Simulation summary

crystal, symmetry, case, theory, cell volume per atom [Å^3/atom], measured
AlFeCo2, "Fm-3m, no. 225", -2% equibiaxial strain in (001), LDA, 11, -
GaBiTeO6, "P312, no. 149", -, PBEsol, 13, -
Cd5PbTe3S3, "P1, no. 1", -, r2SCAN, 31, -
Mg3CdS3Se, "Pmm2, no. 25", -, PBEsol, 24, -
Zr2MnFeRu4, I4/mmm, -, PET-OMat-S (machine-learned potential), 15, -
Mg2Cd2SeTe3, Amm2, -, r2SCAN, 33, -
marcasite-type FeSe2, Pnnm, +3% biaxial strain in the (010) plane, PBEsol, 17, "unstrained FeSe2 (Pnnm): volume = 16.51 Å³/atom (148 K, diffraction)"
Ge5Sn, P-3m1, -, PET-OMAD-S (machine-learned potential), 25, -
Mg3BeSe4, "I-42m, no. 121", -, r2SCAN, 24, -
Hg3SSeTe, "P3m1, no. 156", -, PET-OMat-S (machine-learned potential), 32, -
InZn2AgO4, "I-42m, no. 121", -, SevenNet-0 (machine-learned potential), 14, -
cubic perovskite TaKO3, -, -, PET-OMAD-S (machine-learned potential), 13, "volume = 12.69 Å³/atom (298 K, diffraction)"
Rb3KCs4Te4, "P-43m, no. 215", -, MACE-MPA-0 (machine-learned potential), 55, -
ordered Hf0.5Ti0.5Zn, "Fm-3m, no. 225", -, r2SCAN, 16, -
HfIr2In, Fm-3m, -, LDA, 16, -
ZnNb2Ta3, "P4/mmm, no. 123", -, AM05, 17, -